GGA-PBE run on Al3As2Sb (P3m1), neutral point defect V_As (site 1 of 4), 36-atom cell, from the pure elements finished: energy of formation = 3.99 eV
rev-vdW-DF2 run on GaSb, slab cut parallel to the (100) plane, about 11 Å thick, with P for the outermost Sb finished: work function Φ = 4.71 eV
GGA-PBE run on InGaS3 (Cm) finished: lowest zone-center optical phonon frequency (negative if imaginary) = 59.56 cm-1
LDA run on MnPd (Pm-3m), neutral point defect V_Pd, 32-atom cell (remark: doubtful) finished: near-Fermi-level density of states (DOS, window half-width ≈ 0.4 eV) = 0.651 states/eV per atom
GGA-PBE run on Mg2HgZn2Te5 (R3m) finished: atomic volume = 32.9 Å³ per atom
LDA run on InGaTe2 (R-3m), neutral point defect Ga_Te, 28-atom cell, from the pure elements (remark: doubtful: it includes the strain energy of another functional's geometry) finished: energy of formation = 0.99 eV
GGA-PBEsol run on GeSi3 (P-4m2), point defect Co_Si (next to 4 Si), 1 in 24 (remark: doubtful: the moment doesn't fit the electron count, so bands are partly filled on this k-mesh) finished: calculated energy separation between the highest filled and lowest empty states = 0.000 eV
PET-MAD-S 1.6 (machine-learned potential) run on Bi2Sb2STe5 (Cm) finished: formation energy per atom = -0.21 eV atom⁻¹
GGA-PBEsol run on InAl3O6 (R3), neutral point defect V_Al (site 3 of 3), 40-atom cell finished: net spin magnetization integrated over the cell = 3 Bohr magnetons, largest local magnetic moment (spin contribution) = 0.318 Bohr magnetons
PBEsol+D3(BJ) run on Mg (311) (Fm-3m), 8.1 Å film finished: work function Φ = 3.67 eV [lab value: Mg (phase not stated): work function = 3.66 eV (relatively uncertain value, photoemission)]
HSE06@PBE run on CaH4CdO4 (P2/m), ultrathin sheet, 2 layers finished: calculated electronic band gap = 4.36 eV
GGA-PBEsol run on CdTe, neutral point defect Te_Cd, 32-atom cell, Te-rich finished: energy of formation = 1.44 eV
r²SCAN run on GeSi2C2Sn (P3m1), neutral Si-on-Sn antisite, 24-atom cell finished: average outward displacement of the defect's nearest neighbors = -0.180 Å, largest displacement of a host atom = 0.231 Å
LAK run on Ge5C3 (P-43m) (remark: doubtful: it includes the strain energy of another functional's geometry) finished: formation energy per atom = 0.61 eV atom⁻¹
GGA-PBEsol run on Cd3Hg3S3TeSe2 (P31m) finished: ρ_calc = 6.582 g/cm³, average nearest-neighbor distance = 2.578 Å, cell parameter a = 7.415 Å, c-axis length = 6.997 Å, average bond length from Te to its 4 closest atoms = 2.778 Å, average bond length from Se to its 4 closest atoms = 2.628 Å
r²SCAN run on Hf2ZrSeS5, ultrathin sheet finished: mean in-plane stiffness (2D Young's modulus) = 80.46 N/m
SCAN run on Re (P63/mmc), neutral Re interstitial, 36-atom cell finished: near-Fermi-level density of states (DOS, window half-width ≈ 0.4 eV) = 0.682 states/eV per atom
LDA run on hexagonal LiO (P63/mmc), neutral point defect V_O, 32-atom cell, Li-rich (remark: doubtful: it includes the strain energy of another functional's geometry) finished: energy of formation = -2.20 eV
PET-OMAD-S (machine-learned potential) run on GeSc2SeTe3 (Imm2) finished: atomic volume = 26.6 Å³ per atom
PET-MAD-S 1.6 (machine-learned potential) run on PtPb4 (101) (P4/nbm), 6.7 Å film finished: surface energy = 0.41 J/m^2
MACE-MPA-0 (machine-learned potential) run on AlGaB3N2P3 (Cm) finished: formation energy per atom = -0.22 eV atom⁻¹
GGA-PBE run on LiPbN (P42/mmc) finished: cell parameter a = 3.855 Å, c-axis length = 6.974 Å, ρ_calc = 7.311 g/cm³, average nearest-neighbor distance = 2.151 Å, average bond length from Pb to its 4 closest atoms = 2.599 Å
MACE-MPA-0+D3(BJ) (machine-learned potential) run on Al5P2As3 (R3m) (remark: without LO-TO splitting) finished: ω_max(Γ) = 436 cm-1
GGA-PBE run on Ge3Si7 (Cm), point defect Ga_Ge (site 1 of 3), 1 in 9 (remark: doubtful: it includes the strain energy of another functional's geometry) finished: substitution energy E_sub = 0.43 eV
GGA-PBEsol run on Mn2Cu3 (100) (C2/m), 7.3 Å film finished: surface energy = 2.08 J/m^2
r2SCAN+rVV10 run on Ti2Te2P (R-3m), ultrathin sheet, 3 layers finished: work function Φ = 5.06 eV
HSE06@PBE run on wurtzite ZnSe (P63mc), (10-10) surface, 14.0 Å film finished: CBM depth below vacuum = 3.89 eV [lab value: ZnSe (F-43m): electron affinity = 4.09 eV (approximate value)]
r²SCAN run on LaYAl2O6 (R32), neutral Y vacancy, 40-atom cell finished: net spin magnetization integrated over the cell = 3 Bohr magnetons, largest local magnetic moment (spin contribution) = 0.378 Bohr magnetons
r²SCAN run on antifluorite Li2S (Fm-3m), (110) surface, 6.1 Å film finished: ionisation energy = 5.54 eV
GGA-PBEsol run on LaSi2NbO8 (100) (I-4m2), 10.3 Å film finished: average nearest-neighbor distance = 1.729 Å, extent of the slab's atomic coordinates along the surface normal = 9.224 Å, shortest interatomic distance = 1.589 Å
GGA-PBEsol run on rocksalt ZnO (Fm-3m) finished: bulk modulus B = 187 GPa [lab value: bulk modulus = 191 GPa (powder, 300 K, X-ray P-V-T Birch-Murnaghan fit)]
GGA-PBEsol run on Mg3Zn2O5 (R-3m), neutral point defect V_Mg (site 2 of 2), 40-atom cell finished: net spin magnetization integrated over the cell = 1.97 Bohr magnetons, largest local magnetic moment (spin contribution) = 0.221 Bohr magnetons